Simulation summary

AlIn$_{2}$P$_{2}$As (Cm, no. 8); evGW0@r2SCAN; calculated bandgap: 1.81 eV
yttrium(III) selenide (P$\bar{3}$m1, no. 164), strained +0.75% in shear between [1$\bar{1}$00] and [0001]; HSE06; calculated bandgap: 1.82 eV
AuCu3-type uranium trialuminide; HSEsol (remark: not the ground state); atomic volume: 19.5 Å³ per atom; vs experimental value: volume 19.23 Å³/atom (diffraction)
C3H5AuFN (#11); DD-RSH-CAM; calculated bandgap: 6.80 eV
TaNb5C3S6 (Cm); BEEF-vdW; ΔE$_{f}$: -0.96 eV per atom
B4N2PAs (Cm); PBEsol; atomic volume: 10.1 Å³ per atom
Zn2PN3 (Cmc21), +2.4% uniaxial strain along [100], other dimensions held; PBEsol; orientationally averaged effective hole mass (harmonic average): 0.846 m_0; strain energy per atom: 5.914 meV atom⁻¹; σ$_{uniaxial}$ (tensile > 0): 7.658 GPa
Cd3HgSSe3 (Pm); LDA (remark: doubtful: it includes the strain energy of another functional's geometry); ΔE$_{f}$: -0.44 eV per atom
ordered Sn$_{0.5}$Ge$_{2.5}$Pb (Pmm2, no. 25), uniaxial strain ε = -0.75% along [001]; MS1; calculated bandgap: 0.00 eV
Mn$_{6}$CrTi$_{5}$ (Immm, no. 71), uniaxial strain ε = -3% along [010]; MACE-MPA-0 (machine-learned potential); strain energy per atom: 10.30 meV atom⁻¹; σ$_{uniaxial}$ (tensile > 0): -8.392 GPa
Mo$_{2}$Y$_{5}$S$_{12}$ (C2/m, no. 12); BEEF-vdW (remark: doubtful: it includes the strain energy of another functional's geometry); ΔE$_{f}$: -1.58 eV per atom
Cu$_{2}$Y$_{2}$Mg (P4/mbm, no. 127); HSE06 (remark: doubtful: it includes the strain energy of another functional's geometry); ΔE$_{f}$: -0.24 eV per atom
HfTiNbSn (P4mm), +1.6% biaxial strain in the (001) plane; PBEsol; DOS within ~0.2 eV of E$_{F}$: 0.721 states/eV per atom; mean Fermi velocity ⟨v$_{F}$⟩: 3.471 10⁵ m/s; strain energy per atom: 5.501 meV atom⁻¹; average in-plane stress (σ$_{xx}$ + σ$_{yy}$)/2 (tensile > 0): 3.076 GPa
CSe2 (Cmce), at 1 GPa; r2SCAN+D3(BJ); calculated min. direct gap: 2.054 eV
Ga$_{2}$AlTi$_{6}$N$_{3}$ (C2/c, no. 15); HSE06 (remark: doubtful: it includes the strain energy of another functional's geometry); ΔE$_{f}$: -1.23 eV per atom
GaTa$_{6}$Si (P$\bar{6}$m2, no. 187); HSE06 (remark: doubtful: it includes the strain energy of another functional's geometry); ΔE$_{f}$: -0.09 eV per atom
BiIrLaO$_{6}$ (P$\bar{3}$1c, no. 163); SevenNet-l3i5 (machine-learned potential); elastic tensor component C$_{44}$: 47.35 GPa; ν$_{VRH}$: 0.343; speed of sound (longitudinal, polycrystalline): 4.256 km/s; speed of sound (shear waves, polycrystal): 2.079 km/s; Debye characteristic temperature from elastic data: 280.5 K
MnTbSb$_{2}$ (P4/nmm, no. 129); PET-OMat-S (machine-learned potential); atomic volume: 24.0 Å³ per atom
RbCdInI4Br2 (C2), +0.75% biaxial strain in the (001) plane; r²SCAN; calculated bandgap: 2.36 eV
Fe4CoNi3 (P4/mmm); PET-OMat-S (machine-learned potential); elastic tensor component C$_{44}$: 106.5 GPa; ν$_{VRH}$: 0.306; speed of sound (longitudinal, polycrystalline): 5.462 km/s; speed of sound (shear waves, polycrystal): 2.886 km/s; Debye characteristic temperature from elastic data: 429.3 K
Al$_{2}$Cu$_{4}$MnMg (P4/mmm, no. 123); r²SCAN (remark: not the ground state); atomic volume: 13.4 Å³ per atom
RhK$_{3}$ClF$_{5}$ (Cm, no. 8); r²SCAN; atomic volume: 21.1 Å³ per atom
Mo$_{2}$Nb$_{2}$S$_{7}$Se (P3m1, no. 156); rev-vdW-DF2; DOS within ~0.4 eV of E$_{F}$: 0.383 states/eV per atom
C5H5N3O (P-1), at 6 GPa; MACE-MPA-0+D3(BJ) (machine-learned potential); lowest optical phonon frequency at Γ (imaginary shown as negative): 65.45 cm^-1
FeCaOS (Cmc2$_{1}$, no. 36); PBEsol; calculated bandgap: 0.00 eV; vs experimental value: FeCaOS (polar hexagonal layered, CaZnOS type, P63mc): band gap 1.43 eV (powder, diffuse reflectance UV-visible spectroscopy)
NiBaGe$_{2}$ (Cmcm, no. 63); PBEsol; DOS within ~0.2 eV of E$_{F}$: 0.635 states/eV per atom; shear modulus (VRH average): 37.31 GPa; Hill-averaged Young's modulus: 95.59 GPa; ν$_{VRH}$: 0.281; speed of sound (longitudinal, polycrystalline): 4.260 km/s; speed of sound (shear waves, polycrystal): 2.351 km/s
scheelite-type cerium vanadate; HSE06 (remark: doubtful: it includes the strain energy of another functional's geometry); ΔE$_{f}$: -3.19 eV per atom
NbHf$_{2}$S$_{3}$Te$_{3}$ (P3m1, no. 156); r2SCAN+D3(BJ); DOS within ~0.2 eV of E$_{F}$: 0.473 states/eV per atom
carbon disulfide (Cmce, no. 64), at p = 2 GPa; rVV10 (remark: without LO-TO splitting); highest Γ-point phonon frequency: 1514 cm^-1; vs experimental value: CS2 (Cmce) at ambient pressure: highest zone-centre phonon 1530 cm⁻¹ (ATR infrared)
VLiSe$_{2}$ (P$\bar{3}$m1, no. 164), at p = 4 GPa; WC; net spin moment: 0.49 μB per atom
AlCdPt$_{6}$ (P4/mmm, no. 123); r²SCAN; DOS within ~0.2 eV of E$_{F}$: 0.774 states/eV per atom; shear modulus (VRH average): 69.90 GPa; Hill-averaged Young's modulus: 190.2 GPa; elastic tensor component C$_{11}$: 282.8 GPa; elastic tensor component C$_{12}$: 204.1 GPa; elastic tensor component C$_{13}$: 193.6 GPa
ordered Pd$_{2}$Ge$_{0.5}$Si$_{0.5}$ (P4/mmm, no. 123); PET-OMat-S (machine-learned potential); B$_{0}$: 140 GPa